Computed values

According to PBEsol, AgBi3S6 in P-1 (remark: without LO-TO splitting) has a highest Γ-point phonon frequency of 332 1/cm.
According to PET-OMAD-S (machine-learned potential), rhombohedral Te in R-3 (remark: without LO-TO splitting) has a highest Γ-point phonon frequency of 125 1/cm. When Te (P3121) is measured, the highest zone-centre phonon is 141.2 cm⁻¹ (powder, Raman).
At the PBEsol level, tetragonal Mg3ZnO4 in P4/nmm (remark: without LO-TO splitting) shows a highest Γ-point phonon frequency of 658 1/cm.
According to PBEsol, trigonal ZnS in P3m1 (-1.5% biaxial strain in the (10-10) plane, other dimensions held) (remark: without LO-TO splitting) has a highest Γ-point phonon frequency of 353 1/cm. When unstrained ZnS (F-43m) is measured, the highest zone-centre phonon is 276.9 cm⁻¹ (inelastic neutron scattering at room temperature).
At the PBEsol level, CrB2 in R-3m (remark: without LO-TO splitting) shows a highest Γ-point phonon frequency of 1061 1/cm.
According to r2SCAN, ilmenite-type ZnTiO3 (remark: without LO-TO splitting) has a highest Γ-point phonon frequency of 705 1/cm.
According to PBEsol, Ag2CdSiSe4 in I-42m (+1% uniaxial strain along [001], other dimensions held) (remark: without LO-TO splitting) has a highest Γ-point phonon frequency of 396 1/cm.
At the HSE06 level, NbVB8 in C2/m (at 12 GPa) (remark: without LO-TO splitting) shows a highest Γ-point phonon frequency of 955 1/cm.
According to PBEsol, tetragonal Ga4GeSb2Se in I-42m (remark: without LO-TO splitting) has a highest Γ-point phonon frequency of 258 1/cm.
According to r2SCAN+D3(BJ), Nb2TiSnS8 in P-1 (+1.5% uniaxial strain along [001]) (remark: without LO-TO splitting) has a highest Γ-point phonon frequency of 341 1/cm.
At the PBEsol level, tetragonal MgCd2S2Se in I-4m2 (+2.4% biaxial strain in the (001) plane) (remark: without LO-TO splitting) shows a highest Γ-point phonon frequency of 335 1/cm.
At the r2SCAN level, rhombohedral In5Ga2N5As2 in R3m (at 3 GPa) (remark: without LO-TO splitting) shows a highest Γ-point phonon frequency of 630 1/cm.
At the PBEsol level, tetragonal AuMg2AlTe4 in I-42m (at 1.5 GPa) (remark: without LO-TO splitting) shows a highest Γ-point phonon frequency of 315 1/cm.
According to r2SCAN, Sr2OIBr in Ima2 (-1.5% biaxial strain in the (100) plane) (remark: without LO-TO splitting) has a highest Γ-point phonon frequency of 464 1/cm.
At the HISS level, tetragonal BaLa2O2 in I4/mmm (on the lattice of BaY2O2) (remark: without LO-TO splitting) shows a highest Γ-point phonon frequency of 465 1/cm.
At the r2SCAN level, rhombohedral Na2SnGeCl6 in R3 (-1.5% uniaxial strain along [1-100]) (remark: without LO-TO splitting) shows a highest Γ-point phonon frequency of 295 1/cm.
At the PBEsol level, tetragonal GaAl2As3 in I-4m2 (remark: without LO-TO splitting) shows a highest Γ-point phonon frequency of 383 1/cm.
At the vdW-DF2 level, cubic Cs3SO4Cl in P-43m (remark: without LO-TO splitting) shows a highest Γ-point phonon frequency of 896 1/cm.
At the LDA level, cubic CoIn in Pm-3m (remark: without LO-TO splitting) shows a highest Γ-point phonon frequency of 214 1/cm.
According to r2SCAN, tetragonal ZrPt2Ni in P4/mmm (remark: without LO-TO splitting) has a highest Γ-point phonon frequency of 198 1/cm.
According to HSE06, orthorhombic La2Mn2O3Te2 in Immm (remark: without LO-TO splitting) has a highest Γ-point phonon frequency of 443 1/cm.
At the PET-MAD-S 1.6 (machine-learned potential) level, Hf4AlPC2 in P-6m2 (remark: without LO-TO splitting) shows a highest Γ-point phonon frequency of 561 1/cm.
At the PBEsol level, tetragonal YAg2Si2 in I4/mmm (remark: without LO-TO splitting) shows a highest Γ-point phonon frequency of 490 1/cm.
At the PBEsol level, tetragonal LiBaN in P4_2/mmc (on the lattice of LiSrN) (remark: without LO-TO splitting) shows a highest Γ-point phonon frequency of 619 1/cm.
At the SevenNet-0 (machine-learned potential) level, rhombohedral V2CGe in R3m (remark: without LO-TO splitting) shows a highest Γ-point phonon frequency of 512 1/cm.
According to SevenNet-l3i5 (machine-learned potential), monoclinic Ni8AgAu in P2/m (remark: without LO-TO splitting) has a highest Γ-point phonon frequency of 295 1/cm.
At the PET-OMat-S (machine-learned potential) level, tetragonal BaAg2S2 in I4_1/amd (remark: without LO-TO splitting) shows a highest Γ-point phonon frequency of 323 1/cm.
At the PBEsol level, vacancy-ordered double perovskite Rb2PtCl6 (remark: without LO-TO splitting) shows a highest Γ-point phonon frequency of 340 1/cm.
According to r2SCAN+D3(BJ), triclinic NSe2O in P-1 (at 2 GPa) (remark: without LO-TO splitting) has a highest Γ-point phonon frequency of 850 1/cm.
According to HSE06, orthorhombic Ti3Ga5 in Pmmm (remark: without LO-TO splitting) has a highest Γ-point phonon frequency of 318 1/cm.
At the PBEsol level, tetragonal BaNbNiAs2 in I-4m2 (remark: without LO-TO splitting) shows a highest Γ-point phonon frequency of 286 1/cm.
According to LDA, monoclinic Mg2BrI3 in Pm (+3% uniaxial strain along [010]) (remark: without LO-TO splitting) has a highest Γ-point phonon frequency of 273 1/cm.